Computed values

Calculations on YCo2B2C in I4/mmm with PBE yield a largest atomic moment of 0.26 μB, a magnetisation of 0.00 T, a size of the spin polarisation at Fermi level of 0.0 % and a lead of parallel spins over the best other order of -1 meV per magnetic atom. Calculations on Li2CrN2 in P-3m1 with r2SCAN yield a largest atomic moment of 2.03 μB, a magnetisation of 0.56 T, a size of the spin polarisation at Fermi level of 100 % and a lead of parallel spins over the best other order of 15 meV per magnetic atom. With r2SCAN+U, we obtain for Mn2VO6 in P21, no. 4 (remark: the magnetic order is undecided) a largest atomic moment of 2.71 μB, a magnetisation of 0.95 T, a size of the spin polarisation at Fermi level of 100 % and a lead of parallel spins over the best other order of 0.0 meV per magnetic atom. With r2SCAN+U, we obtain for Ni2MnTeO6 in R3, no. 146 a largest atomic moment of 4.16 μB, a magnetisation of 0.54 T and a lead of parallel spins over the best other order of -13.2 meV per magnetic atom. With r2SCAN, we obtain for KCrBr3 in C2/c a largest atomic moment of 3.52 μB, a magnetisation of 0.00 T and a lead of parallel spins over the best other order of -22 meV per magnetic atom. With r2SCAN+U, we obtain for Na5Mn4O10 in P1 a largest atomic moment of 3.25 μB, a magnetisation of 0.00 T and a lead of parallel spins over the best other order of -8 meV per magnetic atom. With r2SCAN+U, we obtain for Mn2AlNbO6 in R3, no. 146 a largest atomic moment of 4.18 μB, a magnetisation of 0.00 T and a lead of parallel spins over the best other order of -31.7 meV per magnetic atom. Calculations on U2O3Cl4 in C2/m, no. 12 with r2SCAN+rVV10 (remark: the magnetic order is undecided) yield a largest atomic moment of 0.87 μB, a magnetisation of 0.13 T and a lead of parallel spins over the best other order of 0.0 meV per magnetic atom. With r2SCAN, we obtain for Cs2KTiF6 in Fm-3m, no. 225 (remark: the magnetic order is undecided) a largest atomic moment of 0.70 μB, a magnetisation of 0.06 T and a lead of parallel spins over the best other order of 0.0 meV per magnetic atom. Calculations on HfCo2P2 in Pnma, no. 62 with r2SCAN yield a largest atomic moment of 0.87 μB, a magnetisation of 0.29 T, a size of the spin polarisation at Fermi level of 40 % and a lead of parallel spins over the best other order of 11 meV per magnetic atom. Calculations on KBiFe2O5 in P4/mmm, no. 123 with r2SCAN+U yield a largest atomic moment of 3.71 μB, a magnetisation of 0.00 T and a lead of parallel spins over the best other order of -293 meV per magnetic atom. With r2SCAN, we obtain for Mn2RuPt9 in P-3m1, no. 164 a largest atomic moment of 4.16 μB, a magnetisation of 0.86 T, a size of the spin polarisation at Fermi level of 9 % and a lead of parallel spins over the best other order of 23 meV per magnetic atom. With r2SCAN+U, we obtain for Rb2NiFeO4 in P2221, no. 17 a largest atomic moment of 3.64 μB, a magnetisation of 0.00 T and a lead of parallel spins over the best other order of -298 meV per magnetic atom. Calculations on MnRuPd6 in Fm-3m with r2SCAN yield a largest atomic moment of 4.25 μB, a magnetisation of 0.86 T, a size of the spin polarisation at Fermi level of 52 % and a lead of parallel spins over the best other order of 20 meV per magnetic atom. Calculations on LiCrF3 in Cmmm with r2SCAN yield a largest atomic moment of 3.54 μB and a magnetisation of 0.00 T. Calculations on Sr2NiWO6 in I4/m, no. 87 with PBE yield a largest atomic moment of 1.55 μB, a magnetisation of 0.00 T and a lead of parallel spins over the best other order of -46 meV per magnetic atom. Experiment gives it an ordered moment of 1.9 μB (for Ni, give or take 0.2, at 1.5 K, by neutron diffraction, on a powder). Calculations on Cs3Co2Al4F21 in Cmcm, no. 63 with r2SCAN+rVV10 yield a largest atomic moment of 3.02 μB, a magnetisation of 0.00 T and a lead of parallel spins over the best other order of -26 meV per magnetic atom. With r2SCAN+rVV10, we obtain for Rb2LiCuCl6 in Fm-3m a largest atomic moment of 0.81 μB, a magnetisation of 0.00 T and a lead of parallel spins over the best other order of -38.7 meV per magnetic atom. With r2SCAN, we obtain for Cd3MnTe2Se2 in C2, no. 5 a largest atomic moment of 4.30 μB, a magnetisation of 0.00 T and a lead of parallel spins over the best other order of -7 meV per magnetic atom. With r2SCAN+U, we obtain for RbFeF4 in P-6m2, no. 187 a largest atomic moment of 3.93 μB, a magnetisation of 0.00 T and a lead of parallel spins over the best other order of -52 meV per magnetic atom. Calculations on MgCrN2 in R-3m, no. 166 with r2SCAN yield a largest atomic moment of 2.00 μB, a magnetisation of 0.63 T, a size of the spin polarisation at Fermi level of 100 % and a lead of parallel spins over the best other order of 37 meV per magnetic atom. With r2SCAN+U+rVV10, we obtain for MnO(OH) in Cc, no. 9 a largest atomic moment of 3.33 μB, a magnetisation of 0.00 T and a lead of parallel spins over the best other order of -8 meV per magnetic atom. Calculations on K6Mn7Sb3O18 in P-1, no. 2 with r2SCAN+U yield a largest atomic moment of 4.24 μB, a magnetisation of 0.00 T and a lead of parallel spins over the best other order of -19 meV per magnetic atom. With r2SCAN+U, we obtain for BeFe2O4 in C2, no. 5 a largest atomic moment of 3.92 μB, a magnetisation of 0.00 T and a lead of parallel spins over the best other order of -58 meV per magnetic atom. Calculations on Bi2MnSe4 in R-3m, no. 166 with r2SCAN+rVV10 yield a largest atomic moment of 4.44 μB, a magnetisation of 0.00 T and a lead of parallel spins over the best other order of -1 meV per magnetic atom. As measured, Bi2MnSe4 (C2/m) has an ordered moment of 3.45 μB (single crystal, for Mn, 4.2 K, single-crystal neutron diffraction). With r2SCAN+rVV10, we obtain for K2Cr3S4 in Fmmm, no. 69 (remark: the magnetic order is undecided) a largest atomic moment of 3.18 μB, a magnetisation of 0.00 T and a lead of parallel spins over the best other order of -302 meV per magnetic atom. Calculations on FeThI5Br in P1, no. 1 with r2SCAN+U (remark: the magnetic order is undecided) yield a largest atomic moment of 3.61 μB, a magnetisation of 0.00 T and a lead of parallel spins over the best other order of 0.0 meV per magnetic atom. With r2SCAN, we obtain for Gd7Ni2B4C7 in I4/mmm a largest atomic moment of 6.97 μB, a magnetisation of 2.04 T, a size of the spin polarisation at Fermi level of 48 % and a lead of parallel spins over the best other order of 2 meV per magnetic atom. Calculations on RaMnSbAs in P4/nmm, no. 129 with r2SCAN yield a largest atomic moment of 4.08 μB, a magnetisation of 0.00 T, a size of the spin polarisation at Fermi level of 0.0 % and a lead of parallel spins over the best other order of -380 meV per magnetic atom. Calculations on BaMnCoP2 in Cmme, no. 67 with r2SCAN (remark: the magnetic order is undecided) yield a largest atomic moment of 3.32 μB, a magnetisation of 0.24 T and a size of the spin polarisation at Fermi level of 54 %. Calculations on NiCo2FeSe4 in I-42m, no. 121 with r2SCAN yield a largest atomic moment of 3.39 μB, a magnetisation of 0.14 T, a size of the spin polarisation at Fermi level of 100 % and a lead of parallel spins over the best other order of -80 meV per magnetic atom. Calculations on Sr2V2O5 in P4/mmm with r2SCAN yield a largest atomic moment of 1.19 μB, a magnetisation of 0.00 T, a size of the spin polarisation at Fermi level of 0.0 % and a lead of parallel spins over the best other order of -47 meV per magnetic atom.